Simulation summary

According to HISS, cadmium at the zinc position in ecandrewsite (zinc metatitanate) (1 in 8) has a theoretical widest DOS gap near the Fermi level EF of 5.644 eV and a theoretical energy of the lowest unoccupied state relative to the highest occupied state of 5.644 eV. Experimentally, undoped ZnTiO3 (R-3) has a band gap of 3.1 eV.
According to HSE, neutral osmium on the rubidium site in monoclinic Rb2OsF2Cl4 (space group C2/m, No. 12) (36-atom cell) (remark: doubtful) has a theoretical widest DOS gap near the Fermi level EF of 1.283 eV.
At the HSE level, a neutral In-on-As antisite (site 1 of 5) in In2Ga5P2As5 (space group Cm) (42-atom cell) shows a theoretical widest DOS gap near the Fermi level EF of 0.644 eV and a theoretical energy of the lowest unoccupied state relative to the highest occupied state of 0.000 eV.
At the HSE level, a neutral As vacancy (site 4 of 5) in Al7P2As5 (space group Cm) (42-atom cell) shows a theoretical widest DOS gap near the Fermi level EF of 0.860 eV, a theoretical energy of the lowest unoccupied state relative to the highest occupied state of 0.635 eV, a total spin magnetic moment of the cell of 1 μB and a largest local magnetic moment (spin contribution) of 0.091 μB.
At the r²SCAN level, cesium at the rubidium position in tetragonal ordered Rb0.5Na0.5TaO3 (space group P4/mmm, No. 123) (1 in 4) shows a theoretical widest DOS gap near the Fermi level EF of 2.581 eV and a theoretical energy of the lowest unoccupied state relative to the highest occupied state of 2.581 eV.
According to r2SCAN+rVV10, nickel at the zinc position (site 1 of 4) in orthorhombic ordered Cd0.125Zn0.875O (space group Amm2, No. 38) (1 in 14) has a theoretical widest DOS gap near the Fermi level EF of 0.225 eV and a theoretical energy of the lowest unoccupied state relative to the highest occupied state of 0.225 eV.
At the HSE level, Rh substituting for Ti in half-Heusler TiPtGe (space group F-43m) (1 in 8) shows a theoretical widest DOS gap near the Fermi level EF of 0.285 eV, a theoretical energy of the lowest unoccupied state relative to the highest occupied state of 0.285 eV, a total spin magnetic moment of the cell of 1 μB and a largest local magnetic moment (spin contribution) of 0.689 μB.
At the HSE level, lead at the scandium position (site 2 of 2) in monoclinic Sc4In2AlN7 (space group C2/m, No. 12) (1 in 8) shows a theoretical widest DOS gap near the Fermi level EF of 1.247 eV and a theoretical energy of the lowest unoccupied state relative to the highest occupied state of 0.000 eV.
At the DSH level, nitrogen at the oxygen position (site 3 of 3) in monoclinic BeV2O6 (space group C2, No. 5) (8.33% N) shows a theoretical widest DOS gap near the Fermi level EF of 3.643 eV, a theoretical energy of the lowest unoccupied state relative to the highest occupied state of 3.643 eV, a total spin magnetic moment of the cell of 1 μB and a largest local magnetic moment (spin contribution) of 0.748 μB.
At the HSE level, monoclinic Fe2TiO5 (ferric titanate) (space group C2/c, No. 15) shows a theoretical widest DOS gap near the Fermi level EF of 3.447 eV, a theoretical energy of the lowest unoccupied state relative to the highest occupied state of 3.447 eV and a largest local magnetic moment (spin contribution) of 4.026 μB. Experimentally, Fe2TiO5 (pseudobrookite, Cmcm) has a band gap of 2.3 eV.
At the DD-r2SCANH level, trigonal CsScHgF6 (space group P312, No. 149) shows a theoretical widest DOS gap near the Fermi level EF of 8.863 eV and a theoretical energy of the lowest unoccupied state relative to the highest occupied state of 8.863 eV.
According to HSE, boron at the gallium position in tetragonal Ga2S2Te (space group I41md, No. 109) (1 in 12) has a theoretical widest DOS gap near the Fermi level EF of 2.870 eV and a theoretical energy of the lowest unoccupied state relative to the highest occupied state of 2.870 eV.
According to TM, Fe substituting for Ca in scheelite-type CaMoO4 (space group I41/a) (1 in 4) (remark: doubtful) has a theoretical widest DOS gap near the Fermi level EF of 1.478 eV. Experimentally, undoped CaMoO4 (tetragonal scheelite, I41/a) has a band gap of 3.79 eV (powder, UV-vis diffuse reflectance).
At the HSE level, tetragonal BaAg2SiSe4 (space group I-42m, No. 121) shows a theoretical widest DOS gap near the Fermi level EF of 1.283 eV and a theoretical energy of the lowest unoccupied state relative to the highest occupied state of 1.283 eV. When BaAg2SiSe4 (I-42m) is measured, the band gap is 1.83 eV (tetragonal).
At the HSE06+D3(BJ) level, a neutral Ti vacancy in TiClI2 (space group Cmcm) (32-atom cell) shows a theoretical widest DOS gap near the Fermi level EF of 1.472 eV, a theoretical energy of the lowest unoccupied state relative to the highest occupied state of 1.472 eV, a total spin magnetic moment of the cell of 4 μB and a largest local magnetic moment (spin contribution) of 0.920 μB.
According to HSE, a neutral lithium interstitial defect in monoclinic ordered Cd0.2Zn0.8Se0.8Te0.2 (space group Cm, No. 8) (30-atom cell) has a theoretical widest DOS gap near the Fermi level EF of 0.913 eV and a theoretical energy of the lowest unoccupied state relative to the highest occupied state of 0.000 eV.
According to RS-DDH, neutral aluminum on the gallium site (site 5 of 6) in monoclinic Ga6AlBAs8 (space group Pm, No. 6) (64-atom cell) has a theoretical widest DOS gap near the Fermi level EF of 0.920 eV and a theoretical energy of the lowest unoccupied state relative to the highest occupied state of 0.920 eV.
At the PBEsol+U level, orthorhombic magnesium germanium nitride (space group Pna21, No. 33) shows a theoretical widest DOS gap near the Fermi level EF of 2.820 eV and a theoretical energy of the lowest unoccupied state relative to the highest occupied state of 2.820 eV. When MgGeN2 (Pna21) is measured, the band gap is 4.28 eV (film, optical transmittance).
According to HSE, Ca substituting for K (12-fold site) in K3Zn2F7 (space group I4/mmm) (1 in 6) has a theoretical widest DOS gap near the Fermi level EF of 6.022 eV and a theoretical energy of the lowest unoccupied state relative to the highest occupied state of 0.000 eV.
According to GGA-PBEsol, silver at the cadmium position (site 1 of 2) in monoclinic Cd2ZnTe3 (space group Cc, No. 9) (1 in 12) has a theoretical widest DOS gap near the Fermi level EF of 0.747 eV and a theoretical energy of the lowest unoccupied state relative to the highest occupied state of 0.000 eV.
According to HSE, phosphorus at the oxygen position in rhombohedral lanthanum gallate (space group R-3c, No. 167) (16.7% P) has a theoretical widest DOS gap near the Fermi level EF of 1.009 eV, a theoretical energy of the lowest unoccupied state relative to the highest occupied state of 0.299 eV, a total spin magnetic moment of the cell of 1 μB and a largest local magnetic moment (spin contribution) of 0.503 μB. As measured, undoped LaGaO3 (orthorhombic perovskite, Pnma) has a band gap of 4.4 eV.
At the DFT-LDA level, tin at the aluminum position (site 2 of 3) in orthorhombic ordered In0.4Al0.6P0.6As0.4 (space group Imm2, No. 44) (1 in 15) shows a theoretical widest DOS gap near the Fermi level EF of 1.009 eV and a theoretical energy of the lowest unoccupied state relative to the highest occupied state of 0.000 eV.
According to r²SCAN, cadmium at the zinc position (site 1 of 2) in monoclinic Zn3Ta2O8 (space group C2/c, No. 15) (1 in 6) has a theoretical widest DOS gap near the Fermi level EF of 3.986 eV and a theoretical energy of the lowest unoccupied state relative to the highest occupied state of 3.986 eV. Experimentally, undoped Zn3Ta2O8 (C2/c) has a band gap of 4.5 eV (powder, UV-Vis diffuse reflectance).
At the HSE level, KMgH9C2O10 (space group P-1) shows a theoretical widest DOS gap near the Fermi level EF of 7.096 eV and a theoretical energy of the lowest unoccupied state relative to the highest occupied state of 7.096 eV.
According to r2SCAN+rVV10, tin at the gallium position in tetragonal Mg2AgGaTe4 (space group I-42m, No. 121) (1 in 4) has a theoretical widest DOS gap near the Fermi level EF of 0.845 eV and a theoretical energy of the lowest unoccupied state relative to the highest occupied state of 0.000 eV.
At the HISS level, titanium at the scandium position in tetragonal Sc2CdSe4 (space group I41/amd, No. 141) (1 in 8) shows a theoretical widest DOS gap near the Fermi level EF of 1.827 eV, a theoretical energy of the lowest unoccupied state relative to the highest occupied state of 1.827 eV and a largest local magnetic moment (spin contribution) of 0.929 μB.
According to r²SCAN, selenium at the tungsten position in monoclinic WAlO4 (space group C2/m, No. 12) (1 in 6) has a theoretical widest DOS gap near the Fermi level EF of 1.479 eV and a theoretical energy of the lowest unoccupied state relative to the highest occupied state of 1.479 eV.
At the r²SCAN level, a neutral O vacancy (site 1 of 6) in Al4GeSiO10 (space group Amm2) (48-atom cell) shows a theoretical widest DOS gap near the Fermi level EF of 3.320 eV and a theoretical energy of the lowest unoccupied state relative to the highest occupied state of 3.320 eV.
At the r²SCAN level, orthorhombic ordered PbS0.5Se0.25Te0.25 (space group Pmm2, No. 25) shows a theoretical widest DOS gap near the Fermi level EF of 0.501 eV and a theoretical energy of the lowest unoccupied state relative to the highest occupied state of 0.501 eV.
According to WC, O substituting for C (site 3 of 4) in 8H-SiC (space group P63mc) (12.5% O) has a theoretical widest DOS gap near the Fermi level EF of 0.299 eV and a theoretical energy of the lowest unoccupied state relative to the highest occupied state of 0.000 eV. Measurements on undoped SiC (8H, P63mc) find a band gap of 2.86 eV (indirect, exciton gap).
According to HSE, tin at the germanium position in orthorhombic ordered Ge0.125Si0.875 (space group Pmn21, No. 31) (1 in 4) has a theoretical widest DOS gap near the Fermi level EF of 0.917 eV and a theoretical energy of the lowest unoccupied state relative to the highest occupied state of 0.917 eV.
According to r2SCAN+D4, Rb3Ag3SbSe8 (space group P1) (middle pair) has a theoretical widest DOS gap near the Fermi level EF of 0.739 eV and a theoretical energy of the lowest unoccupied state relative to the highest occupied state of 0.739 eV.